DFT results

compound; symmetry; method; result; measured
GaAlTe₃; Cc, monoclinic; DD-r²SCANH with spin-orbit coupling; excess of the smallest direct bandgap over the fundamental bandgap at the DD-r2SCANH level 0.44 eV; -
VCo₂Ni; R-3m, rhombohedral; r²SCAN, quasi-harmonic to first order; "mean linear thermal expansion coefficient at 300 K from r2SCAN 10.8 ppm/°C; average linear thermal expansion coefficient from 300 to 1000 K calculated with r2SCAN 11.8 ppm/°C; thermodynamic Gruneisen parameter γ_th at T = 300 K from the r2SCAN meta-GGA 1.86; (∂P/∂T)_V at 300 K (r2SCAN) 6.49 MPa/K"; -
Ba₂ZnS₃; Pnma, orthorhombic; r²SCAN's bands fitted to HSE06's (with spin-orbit coupling); energy gap E_g of the band structure used, at the HSE06+SOC level 2.88 eV; -
Dy₃GaO₆; Cmc2₁, orthorhombic; r²SCAN0; mean atomic volume 13.0 Å³/atom; volume = 13.43 Å³/atom (diffraction)